First-principles data

Crystal & Space group & Case & Method & Remark & Calculated lowest direct band-gap energy E$_{dir}$ [eV] & experiment \\
\hline
Ruddlesden-Popper Sr2TiO4 & I4/mmm & +1.5% shear strain between [100] and [001] & HSE06 & - & 3.679 & - \\
β-cristobalite O$_{2}$Si & I-42d & +2.4% shear strain between [110] and [001] & HSE06 & - & 7.690 & unstrained O2Si (P42/mnm): optical gap = 8.75 eV (single crystal, 290 K, optical absorption threshold) \\
SSeSi & Ima2 & - & GW (G0W0@HSE06) & - & 4.951 & - \\
ScNbO4 & I41/amd & - & GGA-PBEsol & - & 3.487 & ScNbO4 (monoclinic wolframite-type, P2/c): band gap = 4.8 eV (powder, UV-vis diffuse reflectance) \\
3R-In$_{2}$S$_{4}$Zn & - & - & HSE06+D3(BJ) & - & 1.181 & band gap = 2.86 eV (single crystal, optical absorption at room temperature) \\
Ba$_{2}$O$_{4}$Pd & Cmmm & - & HSE06 & - & 1.869 & - \\
Mg$_{4}$S$_{4}$SnTe & R3m & on the lattice of Cd4SnS4Te & r²SCAN & - & 2.068 & - \\
CuHgTe$_{3}$Tl & Cm & on the lattice of CuHgInTe3 & B3PW91 & doubtful: the k-mesh, or the interpolation on it, may be too coarse & 0.195 & - \\
N$_{2}$SnZn & R3m & - & PBEsol0 & - & 0.392 & - \\
C$_{2}$O$_{4}$Pb & C2/c & on the lattice of SnC2O4 & M11 & - & 9.846 & - \\
LaSe$_{2}$ & C2/m & - & HSE06 & - & 2.527 & - \\
InScSe$_{2}$ & P6$_{3}$/mmc & - & r²SCAN & - & 1.086 & - \\
AgInS$_{5}$Zn$_{3}$ & P1 & - & LDA & - & 1.103 & - \\
Al$_{2}$N$_{5}$Sc$_{2}$Y & R3m & - & r2SCAN0 & - & 3.198 & - \\
Ag$_{2}$Br$_{6}$InSc & R3 & - & HSE06 & - & 3.252 & - \\
TiSi2C3 & P3m1 & - & GW (G0W0@HSE06) & - & 2.113 & - \\
Ruddlesden-Popper Ba2SnO4 & I4/mmm & - & DD-RSH-CAM & - & 6.077 & - \\
CsK3Te2 & P-4m2 & - & HSE06 & - & 2.783 & - \\
YFI2 & P63/mmc & - & B3PW91 & - & 3.979 & - \\
KGeO6I & P312 & +2.4% uniaxial strain along [1-100], other dimensions held & GGA-PBEsol & - & 2.568 & - \\
Al4PAs3 & P-4m2 & +1% biaxial strain in the (001) plane & PBE0 & - & 2.808 & - \\
CaMgSe$_{2}$ & R-3m & - & PBE0 & - & 4.247 & - \\
AlCu$_{2}$InS$_{2}$Se$_{2}$ & C2 & - & PBEsol+D3(BJ) & - & 0.512 & - \\
spinel CdGa2O4 & Fd-3m & - & DSH & - & 4.608 & band gap = 3.5 eV (powder, diffuse reflectance) \\